Calculated properties

## MoTe4Br in P-1, sheet, 2 layers
hybrid DFT (HSE06) results
electron affinity: 3.86 eV

## InGaTe2 in P63mc, sheet, 3 layers
DFT (LDA) results
remark: doubtful
ionization energy: 4.93 eV

## orthorhombic NbTa$_3$O$_{10}$ in Amm2, No. 38, As substitutional on O (site 3 of 6), 1 in 20
DFT (r2SCAN) results
net spin moment of the cell: 1 μB
largest spin moment on one atom: 0.388 μB

## monoclinic Sb$_2$AsS$_2$ in C2/m, No. 12, neutral As interstitial, 30-atom cell, from the pure elements
MACE-MPA-0 (machine-learned potential) results
formation energy: 1.85 eV

## (110)-oriented orthorhombic SnGeSe$_2$ surface in Cmc2$_1$, No. 36, 12.5 Å film
DFT (LDA) results
calculated band gap: 0.65 eV

## Ge3SSeTe in P3m1, (11-20) surface, 9.9 Å film
hybrid DFT (HSE06) results
remark: doubtful: the cells may differ in a second way, such as a distortion that only some of them made, so their differences needn't come from the stated change
calculated band gap: 0.92 eV

## rhombohedral CaAsTe$_3$ in R-3, No. 148, 2D slab, 3 layers
r2SCAN+D4 results
ionization energy: 5.87 eV

## TiInO3 in R3c
MACE-MPA-0 (machine-learned potential) results
remark: doubtful: the cell and its end members may not have kept one structure
energy of mixing from Ti2O3 and In2O3 in the R-3c structure: 54.82 meV/atom

## monoclinic TiHf in Cm, No. 8, neutral vacant Ti site (site 3 of 3), 36-atom cell, Hf-rich
PET-MAD-S 1.6 (machine-learned potential) results
formation energy: 1.97 eV

## wurtzite CdS in P63mc
DFT-PBE results
volume: 25.9 Å³/atom
measured: volume = 25.12 Å³/atom (diffraction)

## HfTiN2 in P4/mmm, (110) surface, 6.6 Å film
DFT-PBE results
mean distance to the nearest neighbour: 2.138 Å
distance between the film's outermost nuclei: 4.572 Å
shortest distance between two atoms: 2.008 Å

## L10 NiFe in P4/mmm, (110) surface, 3.5 Å film
DFT-PBEsol results
net magnetic moment: 1.75 μB/atom

## Ba$_2$GeSi, (010) thin film, about 8 Å thick (on the ordered crystal's own axes), with Pb for the outermost Si
DFT-PBEsol results
density of states within about 0.2 eV of the Fermi level: 0.954 states/eV per atom

## CoNi3Si8 in Pmmm, neutral Ni vacancy (site 2 of 2), 24-atom cell
TPSS results
density of states within about 0.4 eV of the Fermi level: 0.248 states/eV per atom

## SrIn2P2 in P63/mmc, La substituting for Sr, 1 in 6
DFT-PBE results
lattice constant a: 4.152 Å
lattice constant c: 18.03 Å
mean distance from the doped site to its 6 nearest neighbours: 3.029 Å
change in volume per atom: 0.457 %

## hexagonal rubidium graphite in P6/mmm, No. 191
MACE-MPA-0 (machine-learned potential) results
remark: without LO-TO splitting
highest zone-center phonon frequency: 1356 cm-1
measured: RbC8 (Fddd): highest zone-centre phonon = 1490 cm⁻¹ (4 K, Raman)